First-principles data

crystal; symmetry; system; method; remark; result; measured
Ba2AgCu; R3m; -; HISS; -; volume 40.6 Å³/atom; -
WMo2AlN4; P3m1; -; r2SCAN meta-GGA; -; volume 11.4 Å³/atom; -
HfZr2N3; P-6m2; on the lattice of HfNb2N3; DFT (PBEsol); -; "resistivity from phonons at 300 K (in the basal plane) 18.53 μΩ cm; resistivity from phonons at 300 K (along c) 7.339 μΩ cm; electron-phonon coupling constant λ 0.354; electrons' mean free path at 300 K 9.958 nm"; -
Ti3Au; P4/mmm; +2% biaxial strain in the (001) plane; r2SCAN meta-GGA; -; lowest optical phonon at the zone centre (negative if imaginary) 102.6 cm⁻¹; -
Cu2AgZn; P4/mmm; on the lattice of Pd2AgZn; r2SCAN meta-GGA; -; lowest optical phonon at the zone centre (negative if imaginary) 84.12 cm⁻¹; -
face-centered cubic Pd; -; -1.6% biaxial strain in the (110) plane; r2SCAN meta-GGA; -; volume 14.8 Å³/atom; unstrained Pd (Fm-3m): volume 14.75 Å³/atom (diffraction)
Au3CuAg2; C2/m; -1.5% uniaxial strain along [010]; DFT (PBEsol); -; lowest optical phonon at the zone centre (negative if imaginary) 67.99 cm⁻¹; -
Cd2Hg2SSeTe2; Amm2; -; WC; -; theoretical band gap 0.00 eV; -
RbNbSe3; Cmc21; -; r2SCAN meta-GGA; without LO-TO splitting; top optical phonon 324 cm-1; -
Fe6Co4NiPd; C2/m; -; PBEsol+SOC; -; "density of states within about 0.4 eV of the Fermi level 0.985 states/eV per atom; largest spin moment on one atom 2.683 μB; largest orbital moment on one atom, in size 0.069 μB"; -
Ga4Te3Se; P3m1; -; MACE-MPA-0+D3(BJ) (machine-learned potential); without LO-TO splitting; top optical phonon 257 cm-1; -
gamma-GeSe; -; -; rVV10; -; energy of formation -0.25 eV/atom; GeSe (Pnma): formation enthalpy -50.3 kJ/mol (298.15 K, fluorine combustion calorimetry)
LiAgO; Cmmm; -; DFT (PBEsol); -; energy of formation -0.93 eV/atom; -
LaYTa2O8; C2; -; r2SCAN meta-GGA; -; lowest optical phonon at the zone centre (negative if imaginary) 107.6 cm⁻¹; -
Sr2TeI2; P-3m1; -; PET-MAD-S 1.6+D3(BJ) (machine-learned potential); -; lowest optical phonon at the zone centre (negative if imaginary) 46.21 cm⁻¹; -
Ga3B2P3Sb2; R3m; -0.5% biaxial strain in the (0001) plane; optB86b-vdW; -; density of states within about 0.2 eV of the Fermi level 0.119 states/eV per atom; -
InAl3N2As2; P3m1; -; r2SCAN meta-GGA; -; lowest optical phonon at the zone centre (negative if imaginary) 53.07 cm⁻¹; -
RuAgZn2; P4/mmm; on the lattice of RuCuZn2; r2SCAN meta-GGA; -; "mean distance to the nearest neighbour 2.574 Å; mean distance from the Ag site to its 12 nearest neighbours 2.648 Å"; -
In4Co4BiSb3; P-43m; -1% uniaxial strain along [110]; r2SCAN meta-GGA; -; volume 19.7 Å³/atom; -
In2SiSTe2; P3m1; -; r2SCAN meta-GGA; -; "density 5.606 g/cm³; mean distance to the nearest neighbour 2.845 Å; lattice constant a 4.086 Å; lattice constant c 11.16 Å; mean distance from the Si site to its 6 nearest neighbours 2.854 Å"; -
Ta3Al5; Cmmm; -; DFT (PBEsol); -; "density of states within about 0.2 eV of the Fermi level 0.493 states/eV per atom; shear modulus (Hill average) 73.61 GPa; Young's modulus (Hill average) 189.7 GPa; Poisson's ratio (Hill average) 0.288; longitudinal speed of sound in a polycrystal 5.314 km/s; transverse speed of sound in a polycrystal 2.898 km/s"; -
Hf2N2O; I4/mmm; -; r2SCAN meta-GGA; -; bulk modulus 173 GPa; -
Ag4CaP2; R-3m; -; r2SCAN meta-GGA; -; "density 6.727 g/cm³; mean distance to the nearest neighbour 2.669 Å; lattice constant a 4.437 Å; lattice constant c 23.17 Å; mean distance from the P site to its 10 nearest neighbours 2.879 Å"; -
2H β-GaSe; -; started as P63/mmc; r²SCAN+D3(BJ); -; "mean lattice thermal conductivity at 300 K 18.81 W/(m K); lattice thermal conductivity across the c axis at 300 K 27.27 W/(m K); lattice thermal conductivity along the c axis at 300 K 1.897 W/(m K); mean lattice thermal conductivity at 300 K with a single isotope of each element 19.86 W/(m K)"; "GaSe (P-6m2): thermal conductivity 2 W/(m K) (single crystal, along c, 300 K, read from curves of Guseinov & Rasulov 1966); GaSe (phase not stated): thermal conductivity 9 W/(m K) (in the basal plane)"